Simulation summary

## MgRu6As2P2 [Amm2], +1% biaxial strain in the (001) plane
DFT (PBE) results
volume: 14.7 Å³ per atom

## trigonal MoTaN2 [P-3m1, #164]
LAK results
volume: 10.7 Å³ per atom

## tetragonal Nb2SnPbO6 [P4/mmm, #123]
DFT (PBEsol) results
volume: 13.1 Å³ per atom

## tetragonal ordered Cd0.5Zn0.5Te [P-4m2, #115]
DFT-LDA results
volume: 29.5 Å³ per atom

## rhombohedral AlYN2 [R-3m, #166]
DFT (PBEsol) results
volume: 11.3 Å³ per atom

## orthorhombic TaPbGe2 [Pmm2, #25]
AM05 results
volume: 25.5 Å³ per atom

## trigonal ordered Cd0.5Zn0.5S [P3m1, #156]
DFT (PBE) results
volume: 23.1 Å³ per atom

## wurtzite CdS [P63mc]
PBE+D3(BJ) results
volume: 25.3 Å³ per atom
observed: volume = 25.12 Å³/atom (diffraction)

## SnO2 [P3221]
DFT (PBE) results
volume: 18.3 Å³ per atom
observed: SnO2 (P42/mnm): volume = 11.91 Å³/atom (diffraction)

## cubic ordered NaIn0.5Ga0.5 [F-43m, #216]
DFT (PBE) results
volume: 23.9 Å³ per atom

## monoclinic ordered W0.5Mo0.5Te1.25S0.25Se0.5 [Cm, #8], -2.4% equibiaxial strain in (100)
r2SCAN+rVV10 results
volume: 22.6 Å³ per atom

## orthorhombic ordered Si0.75Ge0.25O2 [Pmmm, #47], [100] axis strained uniaxially by +1.5%
PET-OMat-S (machine-learned potential) results
volume: 8.5 Å³ per atom

## MoTaAs3 [C2/m], -1% uniaxial strain along [100]
DFT (PBE) results
volume: 18.3 Å³ per atom

## rhombohedral ordered LiTa0.5Nb0.5O3 [R3, #146], +1% equibiaxial strain in (0001)
PET-MAD-S 1.6 (machine-learned potential) results
volume: 11.3 Å³ per atom

## tetragonal ordered Sc0.6Ga0.4N [I4/mmm, #139]
DFT (PBEsol) results
volume: 10.6 Å³ per atom

## LiSi2 [P-3m1]
WC results
volume: 18.3 Å³ per atom

## monoclinic ordered MoS1.5Se0.5 [P21/m, #11]
DFT-LDA results
volume: 17.7 Å³ per atom

## tetragonal ordered Mg0.5Zn0.5O [P-4m2, #115], +1.2% equibiaxial strain in (001)
DFT (PBEsol) results
volume: 11.9 Å³ per atom

## tetragonal InKClBr [P4mm, #99], +2% equibiaxial strain in (100)
DFT (PBEsol) results
volume: 28.7 Å³ per atom

## tetragonal Pd2ThGe2 [I4/mmm, #139]
r2SCAN meta-GGA results
volume: 18.9 Å³ per atom

## gallium(III) arsenide, -1.5% equibiaxial strain in (001)
revPBE results
volume: 24.0 Å³ per atom
observed: unstrained GaAs (F-43m): volume = 22.59 Å³/atom (diffraction)

## tetragonal ordered Hf0.5Zr0.5GeO4 [I-4m2, #119]
DFT (PBEsol) results
volume: 11.7 Å³ per atom

## Na3BiO4 [Cmmm]
DFT (PBE) results
volume: 13.8 Å³ per atom
observed: Na3BiO4 (P2/c): volume = 13.08 Å³/atom (diffraction)

## cubic trichromium silicide [Pm-3n, #223], pressurized to 4 GPa
optB88-vdW results
volume: 11.2 Å³ per atom
observed: Cr3Si (Pm-3n) at ambient pressure: volume = 11.81 Å³/atom (diffraction)

## orthorhombic W3O5S4 [Amm2, #38]
rev-vdW-DF2 results
volume: 20.9 Å³ per atom

## LaCuS2 [P21/c]
DFT (PBE) results
volume: 21.1 Å³ per atom
observed: volume = 20.86 Å³/atom (diffraction)

## Cu2AgAl [Fm-3m]
DFT (PBEsol) results
volume: 13.5 Å³ per atom

## wurtzite InAs [P63mc]
GFN1-xTB (tight binding) results
volume: 28.1 Å³ per atom
observed: InAs (F-43m): volume = 27.79 Å³/atom (diffraction)

## HfO2 [Pca21]
DFT (PBE) results
volume: 11.3 Å³ per atom
observed: HfO2 (P21/c): volume = 11.53 Å³/atom (diffraction)

## trigonal ordered CdS0.5Te0.375Se0.125 [P3m1, #156]
DFT (PBE) results
volume: 30.2 Å³ per atom

## monoclinic Ge2Sc2SeTe4 [Cm, #8]
MACE-MPA-0 (machine-learned potential) results
volume: 28.7 Å³ per atom

## rhombohedral AsAlO3 [R3m, #160], pressurized to 4.5 GPa
SevenNet-l3i5+D3(BJ) (machine-learned potential) results
volume: 10.9 Å³ per atom